Simulation summary

RPBE run on Mn5Ge (Cmmm), (010) surface (remark: relaxed again to a volume 9% smaller than its try's) finished: oxygen adsorption energy calculated with the RPBE functional = -1.36 eV, carbon adsorption energy calculated with the RPBE functional = 0.55 eV, carbon adsorption energy minus oxygen adsorption energy calculated with the RPBE functional = 1.90 eV
r2SCAN+U run on LiAg₂CeF₆ (#225) (remark: the magnetic order is undecided) finished: largest atomic magnetic moment = 0.72 μB, net magnetization = 0.06 T, unsigned degree of spin polarisation at EF = 89 %, magnetic energy difference ΔE = E_other − EFM (lowest-energy other order) = 1 meV per magnetic atom
DFT-r2SCAN run on Cs₂PdSi₅S₁₂ (#140) finished: net magnetic moment μ = 0.0 Bohr magnetons per atom
DFT-r2SCAN run on MgHf2O5 (Cmcm) finished: mass density = 7.23 g/cm3, E_hull (compound itself excluded from the hull) = 42 meV per atom, E_coh = 7.13 eV per atom
DFT-r2SCAN run on Ti₆Fe₅In₂ (#139) finished: heat of formation = -0.2 eV per atom
DFT-r2SCAN run on Mg₃SnMo₆O₁₆ (#166) finished: net magnetic moment μ = 0.0 Bohr magnetons per atom
DFT-r2SCAN run on thallium(I) metaborate (TlBO₂) (#148) finished: heat of formation = -1.9 eV per atom
r2SCAN+U run on Ba₄La₈Zn₃SnO₂₀ (#3), neutral v_Zn center, under zinc-rich conditions finished: defect formation enthalpy ΔHf = 1.8 eV
DFT-r2SCAN run on LaW₂SbO₉ (#15) finished: mass density = 5.75 g/cm3, E_hull (compound itself excluded from the hull) = 15 meV per atom, E_coh = 6.18 eV per atom
G₀W₀@r2SCAN, before the exciton run on Ca₇CdO₈ (#123) finished: theoretical G0W0 band gap without excitonic effects = 4.16 eV
DFT-r2SCAN run on fergusonite gadolinium orthoniobate finished: bulk modulus K = 143 GPa; vs lab value: bulk modulus 164 GPa (powder, high-pressure X-ray diffraction)
r2SCAN+rVV10 run on RbY₂BiTe₂ (#164) finished: theoretical direct band gap = 1.55 eV